First-principles data

When Pb2FeCoO6 in No. 225 (at 12 GPa) is calculated with DFT (LDA), the total magnetic moment per atom is 0.4 μ_B/atom. We ran DFT (LDA) on 4H-SiC (+2.4% uniaxial strain along [1-100]) and found that its hole conductivity effective mass (directional harmonic mean) is 0.738 mₑ. In the lab, unstrained SiC (4H, P63mc) shows a hole mass of 1 m_e (density-of-states). We ran DFT-r2SCAN on Sn2SO5 in No. 12 and found that its computed energy gap is 2.8 eV. When TiGeO4 in No. 65 (-0.5% biaxial strain in the (010) plane) is calculated with DFT-PBE, the total energy per atom referenced to zero strain is 0.962 meV/atom and the average in-plane stress (tensile positive) is -3.005 GPa. We ran DFT-PBE on ReCoP in No. 62 and found that its electronic DOS in a window of about ±0.4 eV centered on the Fermi energy is 0.815 states/eV per atom. When Ni3Pd in No. 194 is calculated with DFT-PBEsol, the total magnetic moment per atom is 0.6 μ_B/atom. In the lab, Ni0.75Pd0.25 (alloy, Fm-3m) shows a saturation moment per atom of 0.59 μB. We ran HSE06@PBE on Cs2PtI6 in Fm-3m (+2.4% biaxial strain in the (111) plane) and found that its computed direct band gap is 1.389 eV. In the lab, unstrained Cs2PtI6 (Fm-3m) shows an optical gap of 1.3 eV (powder, UV-vis-NIR with integrating sphere). When CaTiO3 in No. 99 is calculated with DFT (LDA) (remark: doubtful), the hole conductivity effective mass (directional harmonic mean) is 1.484 mₑ. We ran DFT-PBEsol on BaNi2As2 in No. 12 and found that its cell parameter a is 12.01 Å, its unit-cell parameter b is 4.111 Å, its cell length c is 4.145 Å, its mass per unit volume is 6.960 g/cm^3, its mean NN distance is 2.525 Å and its interaxial angle β in the conventional cell is 109.4 °. When BaSr2VAs3 in Cmce is calculated with DFT-PBE, the largest local magnetic moment (spin contribution) is 1.750 μB. We ran DFT-PBE on Zr6MnTe2 in P-62m (+3% biaxial strain in the (10-10) plane) and found that its total magnetic moment per atom is 0.2 μ_B/atom. We ran DFT-PBE on ordered Sn0.5Ge0.5 in No. 216 and found that its G_H is 28.98 GPa, its VRH-averaged elastic modulus E is 71.84 GPa, its elastic stiffness coefficient c11 is 74.01 GPa, its elastic stiffness coefficient c12 is 31.96 GPa, its elastic stiffness coefficient c44 is 35.92 GPa and its ν_H is 0.240.